Calculated properties

CoMg5 (P4/mmm, tetragonal) was studied in DFT (LDA), where its average DOS within approximately ±0.2 eV of the Fermi level equals 0.508 states/eV per atom.
WMo2AlN4 (P3m1) was studied in PET-OMAD-S (machine-learned potential), where its lowest Γ-point phonon frequency excluding acoustic modes (imaginary reported as negative) equals 40.46 cm⁻¹.
Within r2SCAN+D3(BJ)-ATM, BiZn3I3 (Pm, monoclinic) (remark: without LO-TO splitting) is found to have a maximum zone-center phonon frequency (no LO-TO splitting) of 218 cm⁻¹.
TaTiGe (P4/nmm, tetragonal) was studied in DFT-r2SCAN, where its unit-cell parameter a equals 3.634 Å, its unit-cell parameter c equals 7.330 Å, its density equals 10.34 g/cm3 and its mean nearest-neighbour distance equals 2.634 Å.
Within BEEF-vdW, AlNi2Mg (P4/mmm, tetragonal) is found to have an atomic volume of 13.1 Å³ per atom.
Within DFT-PBEsol, SnInTlHgI4 (Cm, monoclinic) is found to have a formation energy from the elements of -0.57 eV atom⁻¹.
Within DFT-HSE06, ZnFe3 (Pm-3m, cubic) is found to have a formation energy from the elements of 0.03 eV atom⁻¹.
BaSrSnO4 (Cmcm) was studied in DFT-PBEsol, where its calculated energy band gap equals 2.82 eV.
CdGeBi2 (I-42d) was studied in DFT-PBEsol (remark: without LO-TO splitting), where its maximum zone-center phonon frequency (no LO-TO splitting) equals 183 cm⁻¹.
Within HSE06+D3, GaCl2I (P-1, triclinic) is found to have a unit-cell parameter a of 6.783 Å, a unit cell dimension b of 7.014 Å, a unit-cell parameter c of 7.528 Å, a density of 3.210 g/cm3, a mean nearest-neighbour distance of 2.256 Å and a shortest Ga–neighbor distance in the first coordination shell of 2.129 Å.
PtCo3GeSi3 (R3, rhombohedral) (fixed Co3NiGeSi3 cell) was studied in DFT-r2SCAN, where its lowest Γ-point phonon frequency excluding acoustic modes (imaginary reported as negative) equals 146.1 cm⁻¹.
Within DFT-r2SCAN, MoV3O6 (R3, rhombohedral) (remark: doubtful) is found to have a formation energy from the elements of -2.42 eV atom⁻¹.
IrTeI (P3m1, trigonal) was studied in DFT (LDA), where its calculated energy band gap equals 0.58 eV.
Within rVV10, TiHfSe4 (C2/c, monoclinic) is found to have a bulk modulus of 36 GPa.
Measurements on unstrained Mn3Ge (Pm-3m) find an ordered moment of 0.87 μB (powder, for Mn, saturation magnetisation per Mn). L12 Mn3Ge (Pm-3m, cubic) (uniaxial strain ∥ [001]: +2.4%) was studied in SCAN+rVV10, where its average DOS within approximately ±0.2 eV of the Fermi level equals 0.767 states/eV per atom, its ⟨vF⟩ equals 2.010 10⁵ m/s, its spin polarization near EF equals -19.05 %, its highest spin moment of any atom equals 3.009 μB, its strain energy per atom equals 5.037 meV/atom and its uniaxial stress σ (positive in tension) equals 3.313 GPa.
Within DFT-HSE06, Ni4ZrMg (F-43m, cubic) is found to have an atomic volume of 13.1 Å³ per atom.